formula & space group & functional & result & experimental value \\
\hline
Ga2BeGeN4 & I-42m, tetragonal & r2SCAN & bulk elastic modulus 200 GPa & - \\
Ti2CaO5 & Cmcm, orthorhombic & G₀W₀@r²SCAN, before the exciton & theoretical G0W0 band gap without excitonic effects 4.36 eV & - \\
Pa4Cu2O11 & C2/c, monoclinic & r²SCAN+U & magnetization M 0.00 μ_B/atom & - \\
BiSb3SiTe3 & C2/m, monoclinic & r²SCAN+rVV10 & modulus of rigidity 13 GPa; modulus of elasticity in tension 34 GPa & - \\
Ga6TeSe4S4 & Pmmn, orthorhombic & evGW0 & theoretical E_g 2.20 eV & - \\
WNb2La2SrO12 & I41/a, tetragonal & r2SCAN & modulus of rigidity 34 GPa; modulus of elasticity in tension 93 GPa & - \\
Zr3NbN4 & Pm-3m & r2SCAN & density ρ 7.49 g/cm^3; energy relative to competing phases 77 meV/atom; E_coh per atom 7.04 eV atom⁻¹; N(E_F) 0.39 per eV per atom & - \\
hexagonal YAlO3 & P63/mmc & r2SCAN & electronic dielectric constant 3.54; lowest optical phonon frequency at Γ 116 cm-1; maximum zone-center phonon frequency with LO-TO splitting 873 cm-1; lowest polar transverse optical phonon frequency ω_TO 171 cm-1; static birefringence 0.7 & YAlO3 (orthorhombic distorted perovskite (Pbnm), Pnma): electronic permittivity 3.7 (single crystal, along c, 300 K, spectroscopic ellipsometry) \\